Crystal & Space group & System & Method & Volume [Å³ per atom] & expt. \\
\hline
GaCd2CuS4 & I-42m & -1.5% uniaxial strain along [001] & HSE06 & 22 & - \\
AlPt2Mn2Ti2Ge & P-4m2 & - & PET-OMat-S (machine-learned potential) & 14 & - \\
Ga4Ti3 & Immm & +1% uniaxial strain along [100] & PET-OMAD-S (machine-learned potential) & 16 & - \\
Pb3BaO4 & Cmmm & - & MACE-MPA-0 (machine-learned potential) & 19 & - \\
VLa2MgO6 & R-3 & - & PBEsol & 12 & - \\
RuGeO4 & Cmmm & - & BEEF-vdW & 10 & - \\
gamma-GaSe & R3m & +1.6% uniaxial strain along [1-100] & rev-vdW-DF2 & 25 & unstrained GaSe (P63/mmc): volume = 24.13 Å³/atom (diffraction) \\
NiCo3 & R-3m & -1.5% biaxial strain in the (0001) plane & MEAM (force field) & 11 & - \\
Ti5S4Se6 & C2/m & C2/m order with 53% unlike pairs & rev-vdW-DF2 & 20 & - \\
Co3ScZr2 & Immm & - & PBEsol & 15 & - \\
Be5Fe & F-43m & spins alternating (001) planes & r2SCAN & 8 & - \\
Al2TeO6 & P-31m & - & LDA & 9 & - \\
triuranium silicide & Pm-3m & - & PBEsol & 18 & volume = 20.52 Å³/atom (diffraction) \\
ZnPt4Hf2Mg & R-3m & - & r²SCAN+SOC & 17 & - \\
Al2In2NAs3 & Cmmm & - & r2SCAN & 18 & - \\
Mn3B2 & P4/mbm & at 6 GPa & PBEsol & 8 & - \\
GaAlIn2Se6 & R3m & - & r²SCAN+D3(BJ) & 25 & - \\
SrGe2Te3 & P-3m1 & - & OFR2 & 29 & - \\
Co5MoWNb & Amm2 & - & PET-OMat-S (machine-learned potential) & 13 & - \\
K2CaSe2 & P-3m1 & - & PET-OMAD-S (machine-learned potential) & 31 & - \\
Ga3InN3Sb & P3m1 & - & PBEsol & 16 & - \\
ZnCaO2 & Pmmn & - & MACE-MPA-0 (machine-learned potential) & 12 & - \\
MnLi2As2O7 & C2/c & - & PBE+U & 15 & - \\
AlGaInScAs4 & Pm & at 2 GPa & PBEsol & 25 & - \\